Formula  Space group  Case  observed  Functional  Remark  Result
tin monoxide  Pmn21, No. 31  2D sheet, 4L  SnO (P4/nmm): electron affinity = 3.8 eV (printed film about 4 nm thick, UPS)  PBE+D3(BJ)  -  electron affinity χ 3.36 eV
MoAsP  Cm, No. 8  -  -  DFT (PBEsol)  -  crystal density 7.229 g/cm³; nearest-neighbor distance averaged over all atoms 2.446 Å; a 8.768 Å; lattice parameter b 3.204 Å; unit-cell parameter c 7.579 Å; ∠(a, c) of the conventional cell 119.4 °
AuIn2  -  (110) film, about 9 Å thick  -  DFT (PBE)  -  work function Φ 4.25 eV
LaNiBN  P4/nmm, No. 129  neutral B on the Ni site, pure-element reservoirs, 32-atom supercell  -  r2SCAN meta-GGA  doubtful: it includes the strain energy of another functional's geometry  defect formation energy 1.36 eV
Zn2STe  P3m1  -  -  DFT (PBEsol)  -  a 4.038 Å; unit-cell parameter c 6.646 Å; crystal density 5.138 g/cm³; nearest-neighbor distance averaged over all atoms 2.402 Å; minimum interatomic distance 2.314 Å
Ga2AlP2As  P3m1, No. 156  -  -  PBEsol+D3  -  computed minimum direct band gap 1.138 eV
palladium thiophosphate  P-3m1, No. 164  P-site As, on 1 of 4 sublattice sites  undoped Pd3P2S8 (P-3m1): band gap = 2.12 eV  PBE+D3(BJ)  -  computed maximum gap around the Fermi energy 1.183 eV; computed ε(lowest unoccupied) − ε(highest occupied) 1.183 eV
zinc-blende aluminum nitride  -  Al-site Ge, dopant: Ge, 3.7%  -  DFT (PBEsol)  doubtful  total magnetization of the cell 0.328 μ_B; largest atomic spin magnetic moment 0.007 μ_B
In2BrCl  Pm  -  -  r2SCAN meta-GGA  -  atomic volume 31.1 A^3/atom
In3Ga2AlN6  P3m1  Ge substituting for In (site 3 of 3), 1 in 9  -  DFT (PBEsol)  -  a 3.317 Å; unit-cell parameter c 16.38 Å; average nearest-neighbor distance at the 4-coordinate dopant site 1.874 Å; per-atom volume change ΔV/V0 -1.661 %
iron  Fm-3m, No. 225  (111) surface, d_slab = 3.9 Å  -  DFT (PBEsol)  doubtful  near-Fermi-level density of states (DOS, window half-width ≈ 0.2 eV) 1.967 states/eV per atom
hafnium diboride  P-3m1, No. 164  neutral N interstitial, boron-rich, 54 atoms/cell  -  DFT (PBE)  doubtful: it includes the strain energy of another functional's geometry  defect formation energy 3.84 eV